PBEsol run on monoclinic SrCaSn₂Te₄ in P2/m, monoclinic finished: volume = 33 Å3/atom
r²SCAN+D3(BJ) run on NbTeBr3 in P2/c, neutral Te vacancy, 40-atom cell finished: average outward movement of the atoms coordinating the defect site = -0.388 Å, maximum host-atom displacement = 1.305 Å
MACE-MPA-0 (machine-learned potential) run on tetragonal SrPdZnSn₂ in P4/nmm, tetragonal finished: volume = 24 Å3/atom
HSE06 run on monoclinic SrS₂ in C2/c, monoclinic, N replacing S (N_S), 1 of 16 replaced finished: calculated maximum bandgap in the neighbourhood of the Fermi energy = 1.762 eV, calculated electronic gap between occupied and empty levels = 1.762 eV, net magnetic moment of the simulation cell (spin only) = 1 Bohr magnetons, maximum local spin moment = 0.473 Bohr magnetons; vs lab value: SrS2 (C2/c): band gap 2.47 eV (nanostructure, diffuse reflectance)
HSE06 run on tetragonal SrY₄In₅(1 1 0) surface in P4/mmm, tetragonal, 10.6 Å slab finished: electronic density of states near the Fermi level (within about 0.2 eV) = 0.490 states/eV per atom
HSEsol run on TiNbGe in I4/mmm, W substituting for Nb, 1 in 10 finished: electronic density of states near the Fermi level (within about 0.4 eV) = 0.410 states/eV per atom
BLYP run on tetragonal Ag₄Al in I4/m, tetragonal finished: electronic density of states near the Fermi level (within about 0.2 eV) = 0.279 states/eV per atom
sX-LDA run on monoclinic Sr₂InSn in P2₁/m, monoclinic finished: electronic density of states near the Fermi level (within about 0.2 eV) = 0.542 states/eV per atom
HSE06 run on triclinic ordered Sn₀.₃₁₂₅Ge₀.₆₈₇₅ in P1, triclinic finished: electronic density of states near the Fermi level (within about 0.4 eV) = 0.049 states/eV per atom
r2SCAN run on tetragonal Ti₂Ir₂Co₂ZnAl in P-4m2, tetragonal, neutral antisite Al on the Ti sublattice (Al_Ti) (site 1 of 2), 32 atoms per supercell finished: electronic density of states near the Fermi level (within about 0.4 eV) = 0.361 states/eV per atom, spin polarisation of the electronic states near the Fermi level = 34.96 %, net magnetic moment of the simulation cell (spin only) = 3.757 Bohr magnetons, maximum local spin moment = 1.078 Bohr magnetons
r²SCAN+SOC run on orthorhombic Au₆Ag₂Ge(0 1 0) surface in Cmmm, orthorhombic, 7.0 Å slab finished: γ_surf = 1.0 J m⁻²
rev-vdW-DF2 run on monoclinic NbCr₂Se₂S₄ in Cm, monoclinic finished: electronic density of states near the Fermi level (within about 0.4 eV) = 0.537 states/eV per atom, spin polarisation of the electronic states near the Fermi level = 32.78 %, maximum local spin moment = 2.376 Bohr magnetons, alloy formation enthalpy from the C2/m parent compounds NbCr₂Se₆ and NbCr₂S₆ = -3.303 meV atom⁻¹
MVS run on tetragonal Nb₃Ni₂ in I4/mmm, tetragonal finished: electronic density of states near the Fermi level (within about 0.4 eV) = 0.913 states/eV per atom
HSE06 run on tetragonal HgSb₂(1 1 0) surface in I4₁/amd, tetragonal, 10.3 Å slab finished: calculated bandgap = 0.0 eV
optB86b-vdW run on monoclinic ordered Zr₀.₅Ti₀.₅Se₂ in P2/m, monoclinic, N replacing Se (N_Se) (next to 2 Ti and 1 Zr), 1 of 16 replaced finished: electronic density of states near the Fermi level (within about 0.4 eV) = 0.224 states/eV per atom
HSE06 run on monoclinic FeW₇B₄ in C2/m, monoclinic, short dopant–dopant distance (remark: doubtful: it includes the strain energy of another functional's geometry) finished: pairwise interaction energy ΔE_int (positive = repulsive) = -0.061 eV
MACE-MPA-0 (machine-learned potential) run on tetragonal Sr₂Ca₂Mg in I4/mmm, tetragonal finished: volume = 43 Å3/atom
PBEsol run on LaNiSi2 in R-3m, (11-20) surface, 7.8 Å film finished: calculated bandgap = 0.0 eV
HISS run on rhombohedral PtAu₁₁Sn₁₂Sb₁₂ in R3, rhombohedral finished: electronic density of states near the Fermi level (within about 0.4 eV) = 0.392 states/eV per atom
r²SCAN+rVV10 run on monoclinic Mn₂Ta₂O₇ in C2/m, monoclinic, Hf replacing Ta (Hf_Ta), 1 of 6 replaced (remark: not the ground state) finished: net magnetic moment of the simulation cell (spin only) = 29 Bohr magnetons, maximum local spin moment = 4.304 Bohr magnetons
r2SCAN run on La6IrO12 in R-3, neutral O vacancy (next to 4 La), 38-atom cell finished: net magnetic moment of the simulation cell (spin only) = 4 Bohr magnetons, maximum local spin moment = 1.017 Bohr magnetons
r2SCAN run on monoclinic RuSeTe(0 0 1) surface in P2₁/c, monoclinic, 12.3 Å slab finished: γ_surf = 0.8 J m⁻²
r2SCAN run on tetragonal MgAu₂Bi(1 1 0) surface in P4/mmm, tetragonal, 9.7 Å slab finished: electronic density of states near the Fermi level (within about 0.2 eV) = 0.318 states/eV per atom
SOGGA run on tetragonal Hf₄RuRh₃ in I4/mmm, tetragonal finished: electronic density of states near the Fermi level (within about 0.4 eV) = 0.766 states/eV per atom
PBEsol run on zircon-type HfSiO₄ (remark: doubtful) finished: conduction-band effective mass = 3.10 m0
PBEsol run on tetragonal La₄AgAl(1 1 0) surface in P4/mmm, tetragonal, 5.4 Å slab finished: vacuum work function = 3.2 eV
r2SCAN run on Ni3AgSn2Bi in Cm, (010) surface, 10.4 Å film finished: γ_surf = 0.9 J m⁻²
N12 run on trigonal ordered Ga₀.₁₂₅Al₀.₈₇₅P in P3m1, trigonal, neutral vacancy on the P sublattice (V_P) (site 4 of 8), 64 atoms per supercell (remark: doubtful: the moment doesn't fit the electron count, so bands are partly filled on this k-mesh) finished: net magnetic moment of the simulation cell (spin only) = 0.558 Bohr magnetons, maximum local spin moment = 0.026 Bohr magnetons
LDA run on tetragonal RhAuCu₂ in P4/mmm, tetragonal (remark: without LO-TO splitting) finished: highest Γ-point phonon frequency = 251 cm⁻¹
optB86b-vdW run on rhombohedral BaIrNiCu(11-20) surface in R3m, rhombohedral, 8.4 Å slab finished: vacuum work function = 3.6 eV
MACE-MPA-0 (machine-learned potential) run on cubic Sr₂TiAlO₆ in Fm-3m, cubic, neutral vacancy on the Ti sublattice (V_Ti), supercell size: 40 atoms, reference: pure elements finished: formation enthalpy = 13.8 eV
HSE06 run on monoclinic Rh₂AsBi in P2₁/c, monoclinic finished: electronic density of states near the Fermi level (within about 0.4 eV) = 0.421 states/eV per atom